{"compound": "KCdCO3F", "space_group": "P-6m2, no. 187", "system": "at p = 6 GPa", "method": "HSE06@PBE", "computed lowest direct band-gap energy E_dir [eV]": 4.154, "experimental value": "KCdCO3F (P-6m2) at ambient pressure: optical gap = 5.11 eV (powder, diffuse reflectance)"}
{"compound": "Bi2AsTe", "space_group": "R-3m", "method": "PET-OMat-S (machine-learned potential)", "volume [Å³ per atom]": 30.4}
{"compound": "yttrium copper oxide (YCuO3)", "space_group": "Pbcm, no. 57", "method": "r2SCAN", "volume [Å³ per atom]": 12.1}
{"compound": "RbNaMoF6", "space_group": "P312", "method": "SevenNet-0 (machine-learned potential)", "isotropic shear modulus μ (Hill approximation) [GPa]": 6.69, "Hill-averaged Young's modulus [GPa]": 17.91, "elastic stiffness c11 [GPa]": 33.39, "elastic stiffness c12 [GPa]": 20.40, "elastic stiffness c13 [GPa]": 12.26, "elastic stiffness c33 [GPa]": 20.17}